Simulation summary

1. AlVC2 [P3m1]: HSE (remark: doubtful: it relaxed to a cell whose proportions differ from the given one's by over 8%) theoretical Eg^dir 0.658 eV
2. SnS [P3m1]: PBEsol on HSE06 bands + SOC isotropically averaged electron mobility μe at room temperature 102.5 cm² V⁻¹ s⁻¹, in-plane (basal) electron mobility at room temperature 114.3 cm² V⁻¹ s⁻¹, c-axis electron mobility μn (300 K) 78.93 cm² V⁻¹ s⁻¹, mean mobility of electrons parallel to the strained plane at room temperature 114.3 cm² V⁻¹ s⁻¹, electron mobility μe normal to the strain plane at room temperature 78.93 cm² V⁻¹ s⁻¹, hole mobility μh at room temperature (averaged over directions) 58.31 cm² V⁻¹ s⁻¹ [expt.: SnS (Pnma): electron mobility = 92 cm²/(V s) (single crystal, 1.7e+18 carriers per cm³, 298 K, n-type, S-deficient SnS1-x (Sn:S about 1:0.96)), electron mobility = 8.3 cm²/(V s) (polycrystal, n-type, grain-boundary scattering present), hole mobility = 90 cm²/(V s) (295 K); SnS (orthorhombic, Pnma): electron mobility = 13 cm²/(V s)]
3. Rb2Te5 [C2/m]: TPSSh theoretical electronic band gap 0.9 eV
4. AlInScN3 [P-3m1]: LDA (VWN) harmonic average of the effective mass of holes over crystal directions 0.590 m0
5. BaSrZnB2O6 [Cm]: GGA-PBEsol bulk modulus B0 91 GPa
6. AlGa4BN2As4 [Cm]: WC (remark: doubtful: it includes the strain energy of another functional's geometry) Ga2AlNAs2–Ga2BNAs2 mixing energy (P3m1 endmembers as reference) 14.83 meV/atom
7. SnPb2MgSe4 [C2/m]: GGA-PBEsol GH 28.44 GPa, VRH Young's modulus 72.84 GPa, Voigt-Reuss-Hill Poisson ratio ν_VRH 0.281, longitudinal wave velocity of the polycrystalline aggregate 3.653 km/s, transverse elastic wave velocity in the polycrystal 2.017 km/s
8. ordered Hg0.2Cd0.8Se [I-4]: r2SCAN+SOC heat of formation -0.7 eV atom⁻¹